Formula & Symmetry & System & Functional & Remark & Result & experiment \\
\hline
rhombohedral double perovskite Ba$_{2}$BiTaO$_{6}$ & - & chromium at the tantalum position (CrTa), 1 of 4 replaced & r²SCAN+rVV10 & doubtful: the moment doesn't fit the electron count, so bands are partly filled on this k-mesh & net magnetic moment of the simulation cell (spin only) 1.438 Bohr magnetons; maximum atom-resolved spin moment 1.553 Bohr magnetons & - \\
Cu$_{3}$Al & P6$_{3}$/mmc & neutral hydrogen interstitial defect (H$_\text{i}$), supercell of 24 atoms, under aluminum-rich conditions & hybrid DFT (HSE06) & doubtful: it includes the strain energy of another functional's geometry & energy of formation 0.57 eV & - \\
UMnO$_{4}$ & Imma & - & hybrid DFT (HSE06) & - & calculated ε(lowest unoccupied) − ε(highest occupied) 1.080 eV; maximum atom-resolved spin moment 4.447 Bohr magnetons & - \\
Rh$_{4}$P$_{4}$SeS$_{3}$ & R3 & - & BEEF-vdW & - & ΔH$_{f}$ -0.66 eV per atom & - \\
Au$_{5}$Cu$_{4}$Ga$_{2}$(100) surface & C2/m & d$_{slab}$ = 8.5 Å & DFT-PBEsol & - & N(E) within ~0.2 eV of E$_{F}$ 0.308 states/eV per atom & - \\
In$_{4}$NP$_{3}$(11$\bar{2}$0) surface & P3m1 & d$_{slab}$ = 10.0 Å & DFT-PBEsol & - & surface energy σ 0.45 J/m^2 & - \\
Fe$_{4}$Al$_{3}$ & - & (001) film, ~10 Å slab cut parallel to the {100} planes of the cubic parent structure & AM05 & - & N(E) within ~0.2 eV of E$_{F}$ 0.760 states/eV per atom; spin polarization ratio near the Fermi energy -27.78 %; maximum atom-resolved spin moment 2.038 Bohr magnetons & - \\
Cd3SSeTe & P63mc & (10-10) surface, 11.3 Å film & hybrid DFT (HSE06) & - & calculated VBM–CBM gap 1.60 eV & - \\
Bi4S3Te3 & Cm & neutral S-on-Te antisite (site 2 of 3), 30-atom cell & rev-vdW-DF2 & - & calculated largest energy gap near the Fermi level 0.355 eV; calculated ε(lowest unoccupied) − ε(highest occupied) 0.355 eV & undoped Bi2Te1.5S1.5 (alloy, R-3m): band gap = 0.2 eV (ARPES at 10-80 K) \\
SrAu$_{2}$SnS$_{4}$(010) surface & I222 & d$_{slab}$ = 19.0 Å & hybrid DFT (HSE06) & - & VBM depth below vacuum 5.96 eV & - \\
GeSi$_{13}$ & R3 & - & DSH & - & calculated largest energy gap near the Fermi level 1.095 eV; calculated ε(lowest unoccupied) − ε(highest occupied) 1.095 eV & - \\
Gd2S3-type Y$_{2}$O$_{3}$(001) surface & - & d$_{slab}$ = 12.8 Å & CHGNet 0.3.0 (machine-learned potential) & - & surface energy σ 1.33 J/m^2 & Y2O3 (cubic, Ia-3): mean surface energy = 1.66 J/m² (surface enthalpy) \\
Co$_{7}$Si & Fm$\bar{3}$m & germanium at the silicon position (GeSi), 1 of 4 replaced & hybrid DFT (HSE06) & doubtful: it includes the strain energy of another functional's geometry & energy of substitution 0.61 eV & - \\
MgPd$_{3}$Au$_{12}$ & P4/mmm & neutral missing palladium atom (VPd) (site 1 of 2), 32-site supercell, all Δμ = 0 relative to the elemental phases & MACE-MPA-0 (machine-learned potential) & - & energy of formation 0.77 eV & - \\
Sn$_{4}$S$_{5}$ & I4/m & neutral missing tin atom (VSn), supercell of 36 atoms & hybrid DFT (HSE06) & - & N(E) within ~0.4 eV of E$_{F}$ 0.269 states/eV per atom & - \\
Ti$_{3}$Pt$_{2}$NiSi$_{3}$ & P3m1 & - & DFT-PBEsol & - & cell volume per atom 15.8 Å^3/atom & - \\